First-principles data

| Formula | Symmetry | Case | Functional | Remark | Heat of formation [eV/atom] | experiment |
|---|---|---|---|---|---|---|
| AuBe5-type Ni5U | - | - | HSE06 | doubtful: it includes the strain energy of another functional's geometry | -0.2 | formation enthalpy = -0.4098 eV/atom (295 K, solution calorimetry in liquid aluminium) |
| Zn6Nb2Ti | P6/mmm | - | r2SCAN | - | -0.1 | - |
| Au2Sr3Ge2 | C2/m | - | r2SCAN | - | -0.7 | - |
| NaGeBiTe3 | P3m1 | - | HSE06 | - | -0.4 | - |
| WSi | P4/nmm | - | mBEEF | doubtful: it includes the strain energy of another functional's geometry | -0.2 | - |
| Hg3BeTe3S | R3m | - | PBEsol | - | -0.2 | - |
| HgCd4SeTe4 | Cm | - | PBEsol | - | -0.4 | - |
| Na2TiO3 | C2/c | - | LAK | doubtful: it includes the strain energy of another functional's geometry | -2.8 | Na2TiO3 (phase not stated): formation enthalpy = -1591.2 kJ/mol (298 K) |
| Mn9Si2Ge | P-3m1 | - | r²SCAN+rVV10 | - | -0.2 | - |
| Zr2TaSe6 | C2/m | sheet, 1 layer | r2SCAN | doubtful: it includes the strain energy of another functional's geometry | -1.3 | - |
| SnBa3O | Imma | - | LDA | doubtful: it includes the strain energy of another functional's geometry | -1.6 | - |
| Bi2LiK2Rb2Cs | R-3m | - | TPSS | - | -0.4 | - |
| TlAsP2Se6 | P21 | - | LDA | doubtful: it includes the strain energy of another functional's geometry | -0.1 | - |
| BiAgCs2I6 | Fm-3m | - | PET-MAD-S 1.6 (machine-learned potential) | - | -1.2 | - |
| NbOBr2 | C2 | - | MACE-MPA-0+D3(BJ) (machine-learned potential) | - | -1.8 | - |
| In5BN3P3 | P3m1 | - | SCAN | doubtful: it includes the strain energy of another functional's geometry | 0.0 | - |
| AuW3 | Pm-3n | - | PBEsol | - | 0.3 | - |
| Ga4InSb5 | Imm2 | - | PBEsol | - | -0.1 | - |
| MgCd2STe2 | P3m1 | - | SG4 | doubtful: it includes the strain energy of another functional's geometry | -0.5 | - |
| Pt2MnSc | I4/mmm | - | HSE06 | doubtful: it includes the strain energy of another functional's geometry | -1.1 | - |
| Mg3ZnPt6Si2 | R3m | - | PET-OMAD-S (machine-learned potential) | - | -0.7 | - |
| In6Mg5Sr | Cmmm | - | r2SCAN | - | -0.2 | - |
| Zn2SiO4-V | - | - | BEEF-vdW | - | -2.0 | Zn2SiO4 (willemite, R-3): formation enthalpy = -1584 kJ/mol (298 K) |
| AgAu2SrGe | Imm2 | - | HSE06 | doubtful: it includes the strain energy of another functional's geometry | -0.4 | - |